Simulation summary

IrSn2 (Fm-3m, cubic)
functional: PBE+D3
volume: 22 Å³ per atom
experimental value: volume 21.22 Å³/atom (diffraction)

KBiSe2 (R-3m)
functional: optB88-vdW
volume: 31 Å³ per atom
experimental value: volume 30.22 Å³/atom (298 K, diffraction)

cubic spinel CdIn2O4
functional: B3LYP
volume: 14 Å³ per atom
experimental value: volume 13.75 Å³/atom (diffraction)

L12 ThRh3
functional: MACE-MPA-0 (a learned potential that was trained on PBE), at its own relaxed structure and not DFT's
volume: 18 Å³ per atom
experimental value: volume 17.73 Å³/atom (diffraction)

KB6 (Pm-3m, cubic)
functional: HSE
volume: 11 Å³ per atom

Ag5SbS4 (Cmc21)
functional: vdW-DF2
volume: 25 Å³ per atom
experimental value: volume 20.87 Å³/atom (diffraction)

Pd3Pb (Pm-3m, cubic)
functional: vdW-DF-cx
volume: 17 Å³ per atom
experimental value: volume 16.16 Å³/atom (diffraction)

orthorhombic Ba2SiO4 (Pnma)
functional: r2SCANh
volume: 16 Å³ per atom
experimental value: volume 15.84 Å³/atom (diffraction)